- In₂AsSb (space group No. 156), external pressure of 3 GPa: PET-OMAD-S (machine-learned potential) (remark: without LO-TO splitting) highest-frequency Γ mode without LO–TO splitting 215 1/cm
- Zr₂TiHfO₈ (space group No. 121), +1.5% equibiaxial strain in (001): DFT-PBEsol (remark: without LO-TO splitting) highest-frequency Γ mode without LO–TO splitting 714 1/cm
- PbSrZr2O6 (space group Pmm2): DFT-PBE (remark: without LO-TO splitting) highest-frequency Γ mode without LO–TO splitting 710 1/cm
- TiCaO₂Te (space group No. 156), shear strain of +4.5% between the [0001] and [11̄00] directions: DFT-PBE (remark: without LO-TO splitting) highest-frequency Γ mode without LO–TO splitting 550 1/cm
- hexagonal lanthanum sesquioxide: MACE-MPA-0 (machine-learned potential) (remark: without LO-TO splitting) highest-frequency Γ mode without LO–TO splitting 408 1/cm [lab value: highest zone-centre phonon 408 cm⁻¹ (single crystal, Raman spectroscopy)]
- TaGe (space group No. 216): DFT-PBE (remark: without LO-TO splitting) highest-frequency Γ mode without LO–TO splitting 234 1/cm
- HfLaNO₂ (space group No. 74): SevenNet-l3i5 (machine-learned potential) (remark: without LO-TO splitting) highest-frequency Γ mode without LO–TO splitting 777 1/cm
- rock-salt SnSb (space group Fm-3m), +1% uniaxial strain along [001], other dimensions held: DFT-r2SCAN (remark: without LO-TO splitting) highest-frequency Γ mode without LO–TO splitting 74 1/cm
- InS (indium(II) sulfide), 2D slab: DFT-PBEsol (remark: without LO-TO splitting) highest-frequency Γ mode without LO–TO splitting 292 1/cm
- TaMo (space group Pm-3m): DFT-PBE (remark: without LO-TO splitting) highest-frequency Γ mode without LO–TO splitting 219 1/cm
- NbZr₂HfO₈ (space group No. 38): SevenNet-l3i5 (machine-learned potential) (remark: without LO-TO splitting) highest-frequency Γ mode without LO–TO splitting 649 1/cm
- Ti₃MoW₂Si₃ (space group No. 107): PET-MAD-S 1.6 (machine-learned potential) (remark: without LO-TO splitting) highest-frequency Γ mode without LO–TO splitting 385 1/cm